Computed values

[DFT-PBE] In2AlGaO6 [R3], -1% (0001) biaxial strain: lattice parameter along the a axis = 5.212 Å, unit cell dimension c = 13.90 Å, D_calc = 6.433 g cm⁻³, mean distance to the closest neighbouring atom = 1.966 Å, shortest Ga nearest-neighbour distance = 1.957 Å, maximum distance from Ga to its first-shell neighbors = 2.126 Å
[DFT-PBEsol] CuSeO4 (cupric selenate) [Cmcm]: average volume per atom = 11.9 Å^3/atom
[DFT-PBE] ScAlN2 [C2/m] (remark: doubtful): hole conductivity effective mass (directional harmonic mean) = 0.415 m0
[PBE+U] cubic perovskite KNiF3 [Pm-3m]: maximum site-projected spin moment = 1.855 Bohr magnetons; vs lab value: ordered moment 1.9 μB (perovskite, for Ni, neutron diffraction)
[DFT-PBE] ScGaN2 [P4/mmm], at the lattice parameters of ScAlN2: shear modulus (VRH average) = 156.9 GPa, aggregate Young's modulus Y (VRH) = 388.0 GPa, elastic constant C11 = 477.5 GPa, elastic constant C12 = 109.5 GPa, elastic constant C13 = 153.7 GPa, elastic constant C33 = 419.6 GPa
[DFT-PBEsol] Nd2HgSnO6 [P4/mmm]: D_calc = 8.186 g cm⁻³, mean distance to the closest neighbouring atom = 2.196 Å, lattice parameter along the a axis = 4.090 Å, unit cell dimension c = 8.533 Å, Sn-site bond length averaged over the 2 nearest neighbours = 1.977 Å
[BLYP] InGaAsSb [Pmm2], -0.75% axial strain in the [010] direction: average volume per atom = 31.9 Å^3/atom
[SevenNet-0 (machine-learned potential)] ZrHfO4 [P-4m2]: average volume per atom = 11.5 Å^3/atom
[DFT-r2SCAN] La2FeGaO6 [P4/mmm] (remark: doubtful): net spin moment = 0.46 μB per atom
[r2SCAN+D3(BJ)] TaW3S8 [Pmm2]: lattice parameter along the a axis = 3.210 Å, lattice parameter b = 12.26 Å, unit cell dimension c = 5.565 Å, D_calc = 7.495 g cm⁻³, mean distance to the closest neighbouring atom = 2.413 Å, shortest S nearest-neighbour distance = 2.407 Å
[DFT-PBEsol] Rb2Hf2O5 [P4/mmm] (remark: doubtful: it includes the strain energy of another functional's geometry): enthalpy of formation = -2.75 eV atom⁻¹
[PET-OMAD-S (machine-learned potential)] ZrSiC2 [P6_3mc]: incompressibility = 158 GPa
[PET-OMat-S (machine-learned potential)] orthorhombic copper germanium selenide, +1% (001) biaxial strain: average volume per atom = 22.5 Å^3/atom; vs lab value: unstrained Cu2GeSe3 (Cc): volume 21.48 Å³/atom (293 K, diffraction)
[DFT-PBEsol] CsCl-type GdCd [Pm-3m]: D_calc = 8.743 g cm⁻³, mean distance to the closest neighbouring atom = 3.216 Å, lattice parameter along the a axis = 3.714 Å, Gd-site bond length averaged over the 8 nearest neighbours = 3.216 Å; vs lab value: a = 3.75 Å (powder, X-ray diffraction)
[PET-OMat-S (machine-learned potential)] GaAl5PSb4As [Pm], ε_biax = +1.5% in the (100) plane, all other strains zero: strain energy per atom = 4.968 meV atom⁻¹, direction-averaged in-plane stress σip (positive for tension) = 1.875 GPa
[DFT-PBE] AuCo2Sn [P-6m2], spins alternating (10-10) planes: electronic density of states near the Fermi level (within about 0.4 eV) = 1.076 states/eV per atom, maximum site-projected spin moment = 1.292 Bohr magnetons